Formula & Symmetry & Case & Theory & Remark & Result & observed \\
\hline
GaAl5Sb6 & Pm & neutral Sb vacancy (site 6 of 6), 24-atom cell & PBE+D3 & - & calculated energy separation between the highest filled and lowest empty states 0.000 eV & - \\
CoCuSi$_4$ & No. 166 & Ni atom occupying a Co lattice site, 1 of 4 replaced & PW91 & doubtful: it includes the strain energy of another functional's geometry & energy of substitution 0.51 eV & - \\
AlAs$_2$Ga (100) & No. 31 & 4.0 Å thin film & SCAN & doubtful: it includes the strain energy of another functional's geometry & surface energy 0.64 J m-2 & - \\
AgAu & - & (11$\bar{2}$0) slab, ~9 Å thick ({110} of the parent cubic lattice), outermost Ag replaced by Mg & GGA-PBEsol & - & nearest-neighbor distance averaged over all atoms 2.778 Å; out-of-plane distance between the outermost atoms 7.194 Å; substituent–host NN distance in the slab 2.792 Å & - \\
L12 MnNi3 & Pm-3m & (111) surface, 4.1 Å film & GGA-PBE & - & magnetic moment per atom 1.40 μ_B/atom & - \\
Cl$_8$CsK$_3$Pd$_2$ & No. 69 & - & r²SCAN & doubtful: it includes the strain energy of another functional's geometry & formation energy per atom -1.61 eV atom⁻¹ & - \\
copper gallium selenide & No. 156 & Sn atom occupying a Ga lattice site, 1 of 9 replaced & GGA-PBEsol & - & cell length a 3.954 Å; lattice parameter c 6.480 Å; avg. dopant–NN distance (4 neighbors) 2.895 Å; relative change in volume per atom 0.895 % & - \\
As$_2$Cu$_4$Sr & No. 166 & S atom occupying an As lattice site, 1 of 8 replaced & GGA-PBE & - & energy of substitution -0.18 eV & - \\
B2 ScAl & Pm-3m & Au substituting for Al, 1 in 16 & r²SCAN & - & energy of substitution -0.47 eV & - \\
SeTeZn$_2$ (11$\bar{2}$0) & No. 156 & 8.4 Å thin film & r²SCAN+D3(BJ) & - & E$_{vac}$ − E$_{VBM}$ 5.78 eV & - \\
Hf$_3$N$_4$Zr & No. 139 & C atom occupying a N lattice site (next to 5 Hf and 1 Zr), 25% C substitution & WC & - & N(E) within ~0.4 eV of E$_F$ 0.265 states/eV per atom & - \\
Al$_3$AsP$_2$ & No. 21 & neutral Al self-interstitial, 24-atom simulation cell, with respect to the elemental phases & GGA-PBEsol & - & formation enthalpy 3.16 eV & - \\
Ca$_3$OSi & No. 74 & - & GGA-PBEsol & - & crystal density 2.697 g/cm^3; nearest-neighbor distance averaged over all atoms 2.485 Å; cell length a 6.583 Å; cell length b 9.309 Å; lattice parameter c 6.604 Å; mean interatomic distance between silicon and its 12 nearest neighbouring atoms 3.298 Å & a = 6.668, b = 9.43, c = 6.668 Å (single crystal, 295 K, single-crystal XRD, on the paper's own axes) \\
Hg3SI & Pm-3m & - & PET-OMAD-S (machine-learned potential) & - & Hill shear modulus 0.88 GPa; VRH-averaged elastic modulus E 2.63 GPa; C11 30.94 GPa; C12 30.58 GPa; C44 2.16 GPa & - \\
Hf2ZrS3Se3 & Cm & - & PET-OMAD-S+D3(BJ) (machine-learned potential) & - & volume 21.5 Å³ per atom & - \\
fluorite cadmium(II) fluoride & - & Bi atom occupying a Cd lattice site, 1 of 8 replaced & GGA-PBE & - & cell length a 5.559 Å; avg. dopant–NN distance (8 neighbors) 2.374 Å; relative change in volume per atom 4.397 % & - \\
rutile vanadium dioxide (100) & No. 136 & 9.2 Å thin film & GGA-PBE & - & electron work function 5.80 eV & VO2 (P21/c): work function 4.81 eV \\
boron nitride & No. 187 & ultrathin sheet, 4-layer slab & HSE & - & calculated bandgap 5.67 eV & BN (P-6m2): optical gap 5.83 eV (film, 1 layer, UV-vis absorption) \\
N$_2$ScTi & No. 123 & Pb atom occupying a Sc lattice site, 1 of 8 replaced & r²SCAN & - & N(E) within ~0.4 eV of E$_F$ 0.323 states/eV per atom & - \\
CsO$_4$Se (001) & No. 141 & 14.6 Å thin film & GGA-PBE & - & N(E) within ~0.2 eV of E$_F$ 1.350 states/eV per atom & - \\
cadmoselite (cadmium selenide) & - & neutral Se self-interstitial, 36-atom simulation cell & GGA-PBEsol & - & largest displacement magnitude among host-lattice atoms 1.326 Å & - \\
C$_3$TaTiW & No. 6 & neutral Ta vacancy defect (site 1 of 2), 24-atom simulation cell, with respect to the elemental phases & GGA-PBEsol & doubtful: it includes the strain energy of another functional's geometry & formation enthalpy 5.08 eV & - \\
diiron silicide (001) & No. 139 & 8.8 Å thin film & r²SCAN & - & magnetic moment per atom 1.41 μ_B/atom & - \\
Cd$_4$S$_3$Te & No. 25 & - & GGA-PBEsol & - & formation energy per atom -0.55 eV atom⁻¹ & - \\